Within PBEsol, the Pd-Zn-Bi compound Pd5ZnBi [P4/mmm] ((001)-plane biaxial strain: +1%) is found to have an elastic strain energy of 1.044 meV atom⁻¹ and a mean in-plane normal stress in the tension-positive convention of 0.976 GPa.

Pb2MgGeS4 [Pmm2] was studied in PBEsol, where its V/N equals 22.0 Å³/atom.

Within WC, FeCu3C6N6 [P-31m] (remark: doubtful: it includes the strain energy of another functional's geometry) is found to have a ΔHf of 0.38 eV atom⁻¹.

SrNb2O6 [P-31m] was studied in PBEsol, where its static dielectric constant κ equals 23.7. Experimentally, SrNb2O6 (P21/c) has a static permittivity of 28 (polycrystal, 92% dense, 295 K, dielectric spectroscopy).

Within PET-OMAD-S (machine-learned potential), Y2Pt3PdGa2 [P3m1] is found to have a V/N of 18.3 Å³/atom.

Within r²SCAN, ThSi2-type barium digermanide [I4_1/amd] is found to have a density of electronic states g(E) within roughly 0.2 eV on either side of the Fermi level of 0.345 states/eV per atom.

Pb4CaTe5 [R-3m] was studied in B1WC, where its calculated direct band gap equals 1.548 eV.

gadolinium titanate (Gd2Ti2O7) [C2/m] was studied in PBEsol, where its V/N equals 15.0 Å³/atom.

C7H3ClN2O2 [P-1] (at p = 4.5 GPa) was studied in r²SCAN+D3(BJ) (remark: doubtful), where its average electron effective mass equals 4.21 mₑ.

BaOsSbO6 [P312] was studied in HSE06, where its highest spin magnetic moment among all atomic sites equals 2.208 μ_B.

USAs [P4/nmm] was studied in PBEsol, where its lowest optical phonon frequency at Γ (imaginary shown as negative) equals 74.74 1/cm.

the Ba-Al-Cd-Au compound Ba3Al3CdAu4 [Cm] was studied in PBEsol, where its ΔHf equals -0.56 eV atom⁻¹.